Simulation summary

Task: estimate the LDA result for Bi1 Cs1 O3 in Pm-3m (remark: doubtful).
Answer: density of states N(E) averaged over approximately EF ± 0.2 eV 0.601 states/eV per atom

Q: What does MACE-MPA-0+D3(BJ) (machine-learned potential) give for Mo3 S8 W1 in Pmm2 (+3% (010) biaxial strain)?
A: The strain energy per atom is 32.17 meV per atom and the mean biaxial stress (tension positive) is 8.954 GPa.

Q: What does HSE06@PBE give for NaLi7O4 in Cm (-0.5% biaxial strain in the (010) plane)?
A: The calculated bandgap energy is 6.10 eV.

Task: estimate the PBE result for C2 Hf1 Si1 in R3m.
Answer: heat of formation -0.06 eV atom⁻¹

Task: estimate the PBEsol result for SnO2 in P42/mnm (on the lattice of TiO2) (remark: without LO-TO splitting).
Answer: highest phonon wavenumber at q = 0 (without LO–TO splitting) 946 cm-1
In experiments on unstrained SnO2 (P42/mnm), the highest zone-centre phonon is 781 cm⁻¹ (Raman).

Task: estimate the r2SCAN result for Mn1 O3 Si1 in R3c (at p = 2.5 GPa).
Answer: largest local magnetic moment (spin contribution) 4.542 μB

Task: estimate the EAM (force field) result for Co1 Cu1 Ni6 in P4/mmm.
Answer: VRH shear modulus G 80.89 GPa, polycrystalline Young's modulus (Hill) 210.1 GPa, C11 234.9 GPa, C12 143.2 GPa, C13 143.3 GPa and C33 234.1 GPa

Task: estimate the SevenNet-0 (machine-learned potential) result for Lu1 O7 Si2 Y1 in C2.
Answer: volume 13.1 A^3/atom

Task: estimate the LDA result for Ge1 Mn1 Na2 S4 in I-42m.
Answer: magnetic moment per atom 0.00 μ_B/atom

Task: estimate the optB88-vdW result for Ag2 In1 in P63/mmc.
Answer: density of states N(E) averaged over approximately EF ± 0.2 eV 0.271 states/eV per atom

Q: What does r2SCAN give for In1 Nb1 O6 Pb2 in Amm2 (remark: doubtful)?
A: The electron effective mass is 0.87 m₀.

Q: What does GW (G₀W₀@PBE) give for cubic SrSnO3 in Pm-3m?
A: The calculated bandgap energy is 2.89 eV.
In experiments on SrSnO3 (perovskite, Pnma), the optical gap is 4.06 eV.